Calculations on Rb₅Ag₃ (No. 156) with PET-OMat-S (machine-learned potential) yield a formation energy per atom of 0.10 eV/atom.
With MACE-MPA-0 (machine-learned potential), we obtain for HfO2 (Pca21) (at 2.5 GPa) an average volume per atom of 11.1 Å3/atom. In experiments on HfO2 (P21/c) at ambient pressure, the volume is 11.53 Å³/atom (diffraction).
Calculations on rock-salt LiCl (No. 225) with PET-OMAD-S (machine-learned potential) yield an average volume per atom of 16.2 Å3/atom. In the lab, LiCl (Fm-3m) shows a volume of 17.00 Å³/atom (diffraction).
Calculations on YMn2Ge2C (P4/mmm) (on the lattice of LaMn2Ge2C) with DFT (PBE) yield a nearest-neighbor distance averaged over all atoms of 2.303 angstrom and a mean Y-site bond distance (CN = 18) of 3.215 angstrom.
With optB88-vdW, we obtain for ScInN2 (P4/mmm) an average volume per atom of 12.4 Å3/atom.
With DFT (PBEsol), we obtain for Ti₂Nb₂CN₃ (No. 47) ((100) in-plane biaxial strain of +2%, no out-of-plane cell relaxation) (remark: doubtful: the k-mesh, or the interpolation on it, may be too coarse) an electronic DOS in a window of about ±0.2 eV centered on the Fermi energy of 0.411 states/eV per atom.
Calculations on SrZr3O6 (P4/mmm) with DFT (PBEsol) yield a formation energy per atom of -2.75 eV/atom.
With DFT (PBEsol), we obtain for Sn₂CGe (No. 156) a formation energy per atom of 0.51 eV/atom.
Calculations on HfZrS4 (C2/m) (+1% biaxial strain in the (100) plane) with HSE06@PBE yield a calculated minimum vertical band gap of 1.749 eV.
Calculations on AlBP2 (C2/m) (+2% uniaxial strain along [010]) with rev-vdW-DF2 yield a unit-cell parameter a of 24.02 angstrom, a b-axis length of 3.446 angstrom, a c of 6.009 angstrom, a density ρ of 2.701 g/cm3, a nearest-neighbor distance averaged over all atoms of 2.043 angstrom and a smallest first-neighbour distance of boron of 1.765 angstrom.
Calculations on PtCd₃Se₃Te (No. 123) (in the PtGe₃Se₃Te lattice) with DFT (PBEsol) yield a nearest-neighbor distance averaged over all atoms of 2.726 angstrom and a mean Cd-site bond distance (CN = 6) of 2.754 angstrom.
With PET-MAD-S 1.6 (machine-learned potential), we obtain for SrCu₂Ga (No. 166) (-0.5% [0001] uniaxial strain) an average volume per atom of 20.6 Å3/atom. Experimentally, unstrained SrCu2Ga (R-3m) has a volume of 20.96 Å³/atom (diffraction).
With TPSS, we obtain for WTaSe₃Te (No. 156) an electronic DOS in a window of about ±0.2 eV centered on the Fermi energy of 0.644 states/eV per atom.
With HSE06@PBE, we obtain for CdMg₂ZnTe₄ (No. 111) (-1% [100] uniaxial strain) a calculated minimum vertical band gap of 2.360 eV.
Calculations on CoPtCu (P3m1) (-1.6% biaxial strain in the (0001) plane) with DFT (PBE) yield a magnetic moment of 0.62 μ_B/atom.
With PET-OMat-S (machine-learned potential), we obtain for BaAg2Se2 (I4/mmm) a c44 of 12.32 GPa, a Voigt-Reuss-Hill Poisson ratio ν_VRH of 0.336, an aggregate compressional wave velocity V_P of 3.261 km/s, a transverse wave speed c_T in a polycrystalline solid of 1.622 km/s and a Debye characteristic temperature from elastic data of 183.8 K.
Calculations on PdSi (No. 221) with DFT (r2SCAN) yield an aggregate compressional wave velocity V_P of 5.007 km/s, a transverse wave speed c_T in a polycrystalline solid of 1.779 km/s and a Debye characteristic temperature from elastic data of 249.7 K.
With DFT (PBEsol), we obtain for Sc₂AgCu (No. 99) (in the Ti₂AgCu lattice) a calculated band gap of 0.00 eV.
Calculations on MoAg₆ (No. 225) (-0.5% [111] uniaxial strain) with DFT (PBE) yield a magnetic moment of 0.59 μ_B/atom.
Calculations on AuLiZn₂ (No. 225) with revTPSS yield a calculated band gap of 0.00 eV.
With hybrid DFT (HSE06), we obtain for a 2D sheet of NiCl₂ (isotropic in-plane strain of +1.2%) a magnetic moment of 0.67 μ_B/atom.
With DFT (r2SCAN), we obtain for Hf₄Mo₂CN₅ (No. 164) a density ρ of 12.27 g/cm3, a nearest-neighbor distance averaged over all atoms of 2.197 angstrom, a unit-cell parameter a of 3.058 angstrom, a c of 16.51 angstrom and a mean Mo-site bond distance (CN = 6) of 2.196 angstrom.
With DFT (PBEsol), we obtain for cubic perovskite KZnF₃ (in the KNiF₃ lattice) a nearest-neighbor distance averaged over all atoms of 2.153 angstrom and a mean Zn-site bond distance (CN = 6) of 1.988 angstrom.
With HSE06@PBE, we obtain for Sr₃P₄ (No. 43) (+4.5% [001] uniaxial strain) a calculated band gap of 1.51 eV.